Simulation summary

LaSb2FeO6 (R3) / HSE03 / magnetization M 0.50 μB per atom
tetragonal cesium copper chloride (Cs2CuCl4) (No. 139) / PBEsol / magnetization M 0.08 μB per atom [measured: saturation moment per atom 0.1557 μB (tetragonal layered, in the basal plane, 2 K, SQUID magnetization)]